Calculated properties

HfZrPdAl (space group F-43m) | DFT (PBEsol) | density of states within about 0.2 eV of the Fermi energy: 1.555 states/eV per atom | mean magnitude of the group velocity on the Fermi surface: 2.278 10⁵ m/s
LiPbH3 (space group Pm-3m) | DFT (PBEsol) | density of states within about 0.2 eV of the Fermi energy: 0.149 states/eV per atom | G_H: 22.71 GPa | isotropic Young's modulus in the Voigt–Reuss–Hill (VRH) scheme: 58.58 GPa | C11: 62.81 GPa | C12: 38.33 GPa | C44: 34.31 GPa
zinc-blende ZnTe, -0.5% isotropic strain within the (001) plane | DFT (PBE) (remark: without LO-TO splitting) | top zone-centre optical mode: 169 cm-1 [experiment: unstrained ZnTe (zinc blende, F-43m): highest zone-centre phonon 177 cm⁻¹ (single crystal, 300 K, off-resonance Raman)]
LuNbO4 (space group P-4m2) | GW (G0W0 from PBE) (remark: doubtful: the step to a band edge, which was taken from another method's bands, may not hold here) | calculated lowest direct bandgap: 1.646 eV
Nb5MoC3N3 (space group P3m1), +1.5% isotropic strain within the (0001) plane | r2SCAN meta-GGA | density of states within about 0.4 eV of the Fermi energy: 0.444 states/eV per atom | energy difference ΔE with respect to the unstrained lattice: 9.734 meV/atom | mean in-plane stress σ_∥ (positive = tensile): 9.527 GPa
ZnIn2SnO6 (space group P-6m2) | DFT (PBEsol) | average volume per atom: 12.7 Å³/atom
wurtzite GaN (space group P63mc) | HSE06@PBE | calculated E_g: 3.21 eV [experiment: band gap 3.4 eV (hexagonal)]
TaSi3C4 (space group Cm), +0.5% isotropic strain within the (100) plane | AM05 | density of states within about 0.2 eV of the Fermi energy: 0.211 states/eV per atom
Ba3S2Se (space group P-6m2) | HSE06@PBE | calculated lowest direct bandgap: 3.102 eV
AuGaSeTe (space group P-6m2) | PBE+D3 | density of states within about 0.2 eV of the Fermi energy: 0.435 states/eV per atom
Rh2O3 (space group R-3c), +1% isotropic strain within the (0001) plane | DFT (PBE) | calculated lowest direct bandgap: 0.766 eV [experiment: unstrained Rh2O3 (III, Pbca): band gap 1.2 eV]
monoclinic InSe | PBE+D3(BJ) | calculated lowest direct bandgap: 1.014 eV [experiment: InSe (rhombohedral, R3m): smallest direct gap 1.35 eV]
SrCu2B2O6 (space group I4/mcm), +2% isotropic strain within the (100) plane | RPBE+U (remark: not the ground state; doubtful) | max. atomic spin moment m_s: 0.718 Bohr magnetons
CoCuAl (space group Imma) | EAM (force field) | average volume per atom: 13.7 Å³/atom
Sr2WO5 (space group Pnma), +3% isotropic strain within the (001) plane | DFT (PBE) | average volume per atom: 14.6 Å³/atom
Cd3Se2Te (space group Cmc21), -2% isotropic strain within the (010) plane | DFT (PBEsol) | calculated E_g: 0.15 eV